Compound	Space group	System	Theory	Result	lab value
orthorhombic CaFeO3	-	transition: Curie	PBE force theorem, Monte Carlo	force-theorem Curie point 343 K	-
TiCuAs	P4/nmm	-	r²SCAN	net magnetic moment μ 0.0 Bohr magnetons per atom	-
Cl3Mo	C2/c	-	r2SCAN+rVV10	mean atomic volume 23 Å3/atom	volume 22.32 Å³/atom (diffraction)
B2Co3Ta	Cmmm	spin polarisation off	GGA-PBE	mean atomic volume 10 Å3/atom	-
IrTa	Cmcm	-	GGA-PBE	E_form -0.6 eV per atom	-
Mn3P2S2Sr2	P4/nmm	-	r2SCAN+rVV10	E_form -1.3 eV per atom	-
Cl4Cs2Mo	P4/mmm	-	HSE	net magnetic moment μ 0.0 Bohr magnetons per atom	-
Ta2PdB2	P4/mbm	-	GGA-PBE	E_form -0.5 eV per atom	-
GdYbLuO4	Pmc21	-	r²SCAN	calculated smallest direct gap 0.14 eV	-
B8Ir3Ru5Y4	C2	-	GGA-PBE	calculated band-gap energy 0.0 eV	-
NaLa(CO3)2	Pmc21	-	GGA-PBE	net magnetic moment μ 0.0 Bohr magnetons per atom	-
Au2BaSe2	I4_1/amd	-	PBEsol, harmonic	lowest Γ-point optical phonon frequency (PBEsol, negative if imaginary) 19 cm^-1; highest Γ-point phonon frequency without LO-TO splitting (PBEsol) 243 cm^-1; PBEsol-calculated frequency of the lowest-lying cell-doubling phonon (negative for an unstable mode) -11 cm^-1; PBEsol frequency of the most unstable phonon mode (negative, or 0 if no mode is unstable) -11 cm^-1; highest phonon frequency calculated with PBEsol 251 cm^-1	-
PtSnBr4Cl2	P1	-	rev-vdW-DF2	calculated smallest direct gap 1.15 eV	-
GaInIr2S6	Fdd2	-	r²SCAN	B_0 98 GPa	-
PrZn2	Imma	-	GGA-PBE	mean atomic volume 22 Å3/atom	-
F3Y	Pm-3m	-	r²SCAN	mean atomic volume 21 Å3/atom	F3Y (Pnma): volume 11.95 Å³/atom (diffraction)